Crystal	Symmetry	System	Functional	Remark	Result	observed
CsTiTaO₅	Pnma	-	HSE	-	calculated least direct gap 5.23 eV; calculated band gap with spin-orbit coupling 5.05 eV; density 5.86 g/cm³; energy above competing phases 30 meV/atom	-
Ca2Mo3O8	P-1	(01-1) surface	r2SCAN+U+rVV10	-	surface energy 1.07 J/m2	-
KTlTiO₃	P2₁/m	-	r²SCAN	-	volume 17.2 Å³/atom	-
LaNi₂Ir₃	Amm2	-	r²SCAN	-	formation energy -0.36 eV/atom	-
Ni₂MoO₆	Pbcn	-	r2SCAN+U	-	formation energy -1.31 eV/atom	-
PtAs2	Pa-3	-	r²SCAN	-	density 10.56 g/cm³; energy above competing phases -327 meV/atom; cohesive energy 4.39 eV/atom	density = 10.6 g/cm³ (sperrylite, natural mineral)
Hf₂TiO₆	P2₁/c	ion: Cu, by: interstitial, directions: 3	a search for hops corrected in HSE06 (with a learned potential, which alone relaxed some or all structures)	here with no correction for the supercell's size	migration barrier for interstitial Cu in all three directions, by HSE06 2.23 eV	-
Cs₃Y₂I₉	R-3c	-	an estimate of Ce³⁺'s light (PBEsol ΔSCF and a learned potential's force constants)	-	estimated Stokes shift of Ce³⁺ 0.32 eV; estimated width of each of Ce³⁺'s two emission bands at 300 K 215 meV	-
TaMo₃₅N₁₉	Cm	-	r²SCAN	-	shear modulus 149 GPa; Young's modulus 388 GPa	-
(11-20)-oriented Pd₅Tl₃ surface	P-3m1	-	r²SCAN	-	surface energy 0.79 J/m2	-
(1 1 1)-oriented Sr₂HfO₄ surface	Pbam	-	r²SCAN	on (111), next to O and Sr	barrier to splitting gaseous H2 in r2SCAN 0.08 eV; barrier to splitting adsorbed H2 in r2SCAN 0.21 eV; transition-state energy for splitting H2 in r2SCAN 0.08 eV; energy of H2's fragments side by side in r2SCAN -0.22 eV	-
weberite-type Ag₂ZnAlF₇	-	-	r²SCAN	-	volume 12.6 Å³/atom	-